crystal & symmetry & method & result & expt. \\
\hline
AgNbO$_3$ (silver niobate) & Pm$\bar{3}$m, no. 221 & HSE06 & computed direct gap E$_g$^dir 3.03 eV; mass density 6.70 g/cm3; energy relative to competing phases 64 meV per atom & AgNbO3 (Pbcm): band gap 2.8 eV (polycrystal, UV-vis absorption); AgNbO3 (perovskite type): density 6.782 g/cm³ (X-ray cell volume) \\
Hf7O10F8 & Pc & HSE06 & computed direct gap E$_g$^dir 6.18 eV; computed electronic band gap E$_g$ with SOC included 6.15 eV; mass density 7.92 g/cm3; energy relative to competing phases 29 meV per atom & - \\
CaAlTeBr3 & P3m1 & HSE06 & computed direct gap E$_g$^dir 3.81 eV & - \\
ZrW$_2$O$_8$ (zirconium tungstate) & P$\bar{3}$m1, no. 164 & HSE06 & computed direct gap E$_g$^dir 5.09 eV & ZrW2O8 (P213): optical gap 4.0 eV (at an unstated temperature) \\
HgMoO$_4$ (mercury(II) molybdate) & I4$_1$/a, no. 88 & HSE06 & computed direct gap E$_g$^dir 3.19 eV & - \\
AlVO$_4$ (aluminum vanadate) & P2/c, no. 13 & HSE06 & computed direct gap E$_g$^dir 2.86 eV & - \\
PaReO$_6$ & R$\bar{3}$, no. 148 & HSE06 & computed direct gap E$_g$^dir 2.88 eV & - \\
C$_3$SeCl & Pma2, no. 28 & HSE06 & computed direct gap E$_g$^dir 2.80 eV & - \\
GaSbO4 & Pmc21 & HSE06 & computed direct gap E$_g$^dir 3.65 eV; mass density 6.04 g/cm3 & GaSbO4 (rutile, P42/mnm): density 6.54 g/cm³ \\
chalcopyrite magnesium silicon arsenide & - & r²SCAN & computed direct gap E$_g$^dir 1.50 eV & band gap 1.83 eV \\
CaMg$_5$SbAs$_3$ & P3m1, no. 156 & r²SCAN & computed direct gap E$_g$^dir 1.43 eV & - \\
Ba(SeH)I & Pnma, no. 62 & r²SCAN+rVV10 & computed direct gap E$_g$^dir 2.99 eV & - \\
Zn2P2Se6 & R-3 & HSE06 & computed direct gap E$_g$^dir 2.39 eV & - \\
ZnScON & P3m1, no. 156 & r²SCAN & computed direct gap E$_g$^dir 3.01 eV & - \\
Zn2PtTe2I4 & P-3m1 & HSE06 & computed direct gap E$_g$^dir 1.34 eV & - \\
Cd$_3$IBr$_5$ & Pmn2$_1$, no. 31 & HSE06+D3 & computed direct gap E$_g$^dir 2.75 eV; mass density 5.45 g/cm3; energy relative to competing phases 26 meV per atom & - \\
SrHfS3 & Cmcm & r²SCAN+rVV10 & computed direct gap E$_g$^dir 1.37 eV & - \\
SrAtF & P4/nmm & HSE06 & computed direct gap E$_g$^dir 4.21 eV & - \\
LiBeI3 & C2/m & HSE06 & computed direct gap E$_g$^dir 5.12 eV & - \\
ordered Mg$_{0.5}$Cd$_{0.5}$TiO$_3$ & R3, no. 146 & HSE06 & computed direct gap E$_g$^dir 5.07 eV; mass density 4.99 g/cm3; energy relative to competing phases 11 meV per atom & - \\
β-V2O5 & P21/m & HSE06 & computed direct gap E$_g$^dir 3.22 eV & V2O5 (Pmmn): smallest direct gap 2.3 eV (powder, diffuse reflectance) \\
NOF3 & R3m & HSE06 & computed direct gap E$_g$^dir 8.02 eV & - \\
RbHfF$_5$ & Cmce, no. 64 & HSE06 & computed direct gap E$_g$^dir 9.13 eV & - \\
Tl$_2$SiSe$_3$ & P$\bar{1}$, no. 2 & HSE06 & computed direct gap E$_g$^dir 2.20 eV & - \\
ordered K$_{1.5}$Li$_{0.5}$TiO$_3$ & C2/m, no. 12 & HSE06 & computed direct gap E$_g$^dir 4.91 eV; mass density 3.56 g/cm3; energy relative to competing phases 142 meV per atom & - \\
TlCaYSe$_3$ & Imm2, no. 44 & HSE06 & computed direct gap E$_g$^dir 1.89 eV & - \\
InGeTe$_3$ & R$\bar{3}$, no. 148 & HSE06+D3 & computed direct gap E$_g$^dir 1.05 eV; mass density 6.42 g/cm3; energy relative to competing phases -29 meV per atom & - \\
CdGe$_2$O$_5$ & P$\bar{1}$, no. 2 & HSE06 & computed direct gap E$_g$^dir 3.77 eV & - \\
K$_2$SiH$_6$ (potassium hexahydridosilicate) & P6$_3$mc, no. 186 & HSE06 & computed direct gap E$_g$^dir 3.39 eV & - \\
Rb$_3$Nb$_3$O$_6$(BO$_3$)$_2$ & P31m, no. 157 & HSE06 & computed direct gap E$_g$^dir 4.11 eV & - \\
tetragonal yttrium pyrogermanate & - & HSE06 & computed direct gap E$_g$^dir 5.86 eV; mass density 5.02 g/cm3 & - \\
BaNb2O6 & P4 & HSE06 & computed direct gap E$_g$^dir 4.09 eV & BaNb2O6 (C2221): band gap 3.84 eV (powder, diffuse reflectance) \\